Calculations on cubic Ti₂NbCu (Fm3̄m, #225) (on the lattice of Ti2NbPd) with r2SCAN meta-GGA yield a resistivity at 300 K of 45.4 μΩ cm.
Calculations on tetragonal YRhInGa₄ (P4/mmm, #123) with GGA-PBEsol yield a resistivity at 300 K of 14.2 μΩ cm.
With r2SCAN meta-GGA, we obtain for cubic MgRuCoSi (F4̄3m, #216) a resistivity at 300 K of 4.4 μΩ cm.
With r2SCAN meta-GGA, we obtain for SrPd7 (Fm-3m) (on the lattice of CaPd7) a resistivity at 300 K of 18.6 μΩ cm.
With GGA-PBEsol, we obtain for Cu5ZnSe (P4/mmm) a resistivity at 300 K of 13.5 μΩ cm.
Calculations on tetragonal SrRuGa₃ (I4mm, #107) with r2SCAN meta-GGA yield a resistivity at 300 K of 38.9 μΩ cm.
With GGA-PBEsol, we obtain for L12 TaIr₃ (Pm3̄m, #221) a resistivity at 300 K of 8.0 μΩ cm.
With r2SCAN meta-GGA, we obtain for BeTa (Cmcm) a resistivity at 300 K of 25.2 μΩ cm.
With GGA-PBEsol, we obtain for orthorhombic Ta₂NbB₄ (Immm, #71) a resistivity at 300 K of 8.8 μΩ cm.
With r2SCAN meta-GGA, we obtain for SiAs (I4mm) a resistivity at 300 K of 5.9 μΩ cm.
With r2SCAN meta-GGA, we obtain for Ag5In (P-6m2) a resistivity at 300 K of 5.1 μΩ cm.
Calculations on monoclinic Ca₂AuIn₃ (Cm, #8) with r2SCAN meta-GGA yield a resistivity at 300 K of 25.3 μΩ cm.
With GGA-PBEsol, we obtain for PtCoO2 (R-3m) (+3% shear strain between [1-100] and [11-20]) a resistivity at 300 K of 3.9 μΩ cm. Measurements on unstrained PtCoO2 (delafossite, R-3m) find a resistivity of 2.1 μΩ cm (single crystal, in the basal plane, 295 K, four-probe a.c. transport).
Calculations on MgLaCuZn (F-43m) (on the lattice of MgScCuZn) with r2SCAN meta-GGA yield a resistivity at 300 K of 22.9 μΩ cm.
With r2SCAN meta-GGA, we obtain for NbV2 (Fd-3m) (remark: doubtful) a resistivity at 300 K of 107.9 μΩ cm.
With r2SCAN meta-GGA, we obtain for hexagonal PdCu₅ (P6̄2m, #189) a resistivity at 300 K of 2.8 μΩ cm.